First-principles data

LiMn$_2$O$_4$ (Imma, no. 74) by DFT (PBEsol) (remark: not the ground state) → cell volume per atom 9.5 Å3/atom [expt.: LiMn2O4 (Fd-3m): volume = 9.98 Å³/atom (diffraction)]
Ti$_2$PdRuSi$_4$ (Pm, no. 6), at a pressure of 3 GPa by DFT (PBEsol) → cell volume per atom 13.8 Å3/atom
Hf3TiN4 (R-3m), +3% biaxial strain in the (0001) plane by DFT (r2SCAN) → cell volume per atom 11.4 Å3/atom
Pb$_2$ZrGeO$_6$ (I4mm, no. 107), Amm2 atomic arrangement with 100% mixed pairs by PBE+D3(BJ) → cell volume per atom 12.8 Å3/atom
Sr$_2$HfSnO$_6$ (I4/m, no. 87) by DFT (PBE) → cell volume per atom 13.8 Å3/atom
Co (Fm$\bar{3}$m, no. 225) by DFT (PBEsol) → cell volume per atom 10.4 Å3/atom [expt.: volume = 11.13 Å³/atom (291 K, diffraction)]
NiSnSe (P2$_1$3, no. 198) by MACE-MPA-0 (machine-learned potential) → cell volume per atom 18.9 Å3/atom
CuO (Cmce, no. 64), under biaxial strain of +1.2% in the (001) plane by r2SCAN+rVV10 → cell volume per atom 10.1 Å3/atom [expt.: unstrained CuO (C2/c): volume = 10.13 Å³/atom (diffraction)]
PtPdNi$_2$Si$_4$ (Pm, no. 6) by DFT (PBE) → cell volume per atom 13.8 Å3/atom
hexagonal close-packed Ir by PET-MAD-S 1.6 (machine-learned potential) → cell volume per atom 14.4 Å3/atom [expt.: Ir (Fm-3m): volume = 14.15 Å³/atom (diffraction)]
Cu3Pt (Pm-3m) by DFT (PBE) → cell volume per atom 13.0 Å3/atom
BiSb3Se4Te2 (Pm), +2.4% biaxial strain in the (001) plane by PBE+D3 → cell volume per atom 29.9 Å3/atom
LiPdGa2 (Fm-3m) by DFT (r2SCAN) → cell volume per atom 14.2 Å3/atom [expt.: volume = 13.87 Å³/atom (diffraction)]
Al$_3$PAs$_2$ (Imm2, no. 44), uniaxially strained by +1% along [100] by PET-OMat-S (machine-learned potential) → cell volume per atom 22.7 Å3/atom
TiNbSi$_2$ (Pmmm, no. 47) by SCAN → cell volume per atom 15.1 Å3/atom
SnGe$_9$Si$_2$ (P3m1, no. 156) by GFN1-xTB (tight binding) → cell volume per atom 24.5 Å3/atom
TiSnPtSe$_6$ (Cm, no. 8) by PBE+D3(BJ) → cell volume per atom 22.2 Å3/atom
ordered Ge$_{0.1}$Si$_{0.9}$ (Cm, no. 8), at a pressure of 3 GPa by Tersoff (force field) → cell volume per atom 19.7 Å3/atom
MnFePtCo (Pmmm, no. 47), under biaxial strain of -0.5% in the (100) plane by DFT (PBE) → cell volume per atom 12.6 Å3/atom
Ga7N2P3As2 (Cm) by SevenNet-0 (machine-learned potential) → cell volume per atom 18.9 Å3/atom
CrMnB$_8$ (P2/m, no. 10) by DFT (PBE) → cell volume per atom 7.3 Å3/atom
SrHg$_2$Si$_2$ (Imm2, no. 44), under biaxial strain of +2.4% in the (001) plane by DFT (PBE) → cell volume per atom 24.7 Å3/atom
ordered NaGaSe$_{1.5}$Te$_{0.5}$ (P3m1, no. 156) by rev-vdW-DF2 → cell volume per atom 28.4 Å3/atom
CsCl (Pm-3m) by MS2 → cell volume per atom 35.4 Å3/atom [expt.: volume = 34.84 Å³/atom (diffraction)]